enargite-type copper selenophosphate
functional: r2SCAN
volume: 20 Å³/atom
experiment: volume 20.39 Å³/atom (diffraction)

KAgTe (space group P4/nmm)
functional: r2SCAN
volume: 31 Å³/atom

orthorhombic NaCuZrS3 (space group Cmcm, no. 63)
functional: HSE06
volume: 20 Å³/atom

orthorhombic K2PdBi2 (space group Cmmm, no. 65)
functional: r²SCAN+rVV10
volume: 32 Å³/atom

orthorhombic ScNiSn (space group Pnma, no. 62)
functional: PBE
volume: 18 Å³/atom
experiment: volume 18.03 Å³/atom (diffraction)

rhombohedral BaHf(BO3)2 (space group R-3m, no. 166)
functional: r²SCANh
volume: 13 Å³/atom
experiment: BaHf(BO3)2 (R3c): volume 13.00 Å³/atom (295 K, diffraction)

monoclinic V3B2O8 (space group C2/m, no. 12)
functional: PBE
volume: 8 Å³/atom

triclinic LiFeF3 (space group P-1, no. 2)
functional: PBE
volume: 11 Å³/atom

Ca2MnO2(OH)3 (space group P-1)
functional: r²SCAN+U+rVV10
volume: 11 Å³/atom

delafossite YCuO2 (space group R-3m, no. 166)
functional: r²SCAN+rVV10
volume: 15 Å³/atom

orthorhombic YSc2O4 (space group Cmcm, no. 63)
functional: PBE
volume: 12 Å³/atom

monoclinic Fr2TaOF5 (space group Cm, no. 8)
functional: r²SCAN+rVV10
volume: 20 Å³/atom

tetragonal Ru2SiB2 (space group I4/mmm, no. 139)
functional: r2SCAN
volume: 10 Å³/atom

monoclinic La2VReO6 (space group P2_1/c, no. 14)
functional: r2SCAN
volume: 13 Å³/atom

tetragonal ordered Mg0.25Hg0.5Zn0.25Pt (space group P4/mmm, no. 123)
functional: r2SCAN
volume: 16 Å³/atom

orthorhombic Hf3SbN (space group Cmcm, no. 63)
functional: r2SCAN
volume: 17 Å³/atom

monoclinic AgHg2Xe2I5 (space group Cm, no. 8)
functional: r²SCAN+D4
volume: 46 Å³/atom

monoclinic Sr2CaO3 (space group C2/c, no. 15)
functional: r2SCAN
volume: 16 Å³/atom

cubic PdSnF6 (space group Fm-3m, no. 225)
functional: r2SCAN
volume: 18 Å³/atom

monoclinic ZrTe3 (zirconium tritelluride) (space group P2_1/m, no. 11)
functional: vdW-DF-cx
volume: 28 Å³/atom
experiment: volume 28.95 Å³/atom (293 K, diffraction)

ThFeNi2Pt2 (space group Amm2)
functional: r2SCAN
volume: 16 Å³/atom

rhombohedral RbGdS2 (space group R-3m, no. 166)
functional: PBE
volume: 28 Å³/atom
experiment: volume 27.92 Å³/atom (293 K, diffraction)

RbCr2F6 (space group C2/c)
functional: r²SCAN+U
volume: 16 Å³/atom

rhombohedral KBiFeSbO6 (space group R3, no. 146)
functional: r2SCAN
volume: 13 Å³/atom